Simulation summary

cubic Laves phase HoPt₂ by PET-OMat (a learned potential that was trained on PBE), at its own relaxed structure and not DFT's -> volume 18.8 A^3/atom [observed: volume 18.19 Å³/atom (diffraction)]
zincblende ZnS, r²SCAN-relaxed geometry by HSE06 (remark: on the structure from r²SCAN, of the electrons alone, at long wavelengths) -> index of refraction 2.27, Δn 0.000 [observed: refractive index 2.3 (cubic, at 1060 nm, 298 K); ZnS (wurtzite, P63mc): size of the birefringence 0.004 (single crystal, at 1400 nm)]
rock-salt SrSe in Fm-3m by PBE -> G_iso 27.2 GPa, Young's modulus (isotropic average) 66.8 GPa, aggregate Poisson's ratio 0.230, single-crystal elastic constant C11 93.1 GPa, single-crystal elastic constant C12 15.3 GPa, single-crystal elastic constant C13 15.3 GPa
langasite-type Ca₃Ga₃TaSi₂O₁₄ by HSE06+D3 -> volume 12.1 A^3/atom [observed: volume 12.35 Å³/atom (diffraction)]
Mg₂GeSe₄ in Pnma by PBEsol -> a-axis length 13.433 Å, cell length b 7.822 Å, c-axis lattice parameter 6.312 Å
Nd₃Ni₁₃B₂ in P6/mmm by r2SCANh (remark: perhaps far from converged in the k-mesh) -> Debye temperature 408 K [observed: Debye temperature 285.9 K (calorimetric)]
Nd₃Ga₃Ge₂O₁₀S₃ in P-62c by RPBE -> volume 16.4 A^3/atom
vacancy-ordered double perovskite Cs₂TeI₆ by HSE06+D3 -> calculated direct gap Eg^dir 2.11 eV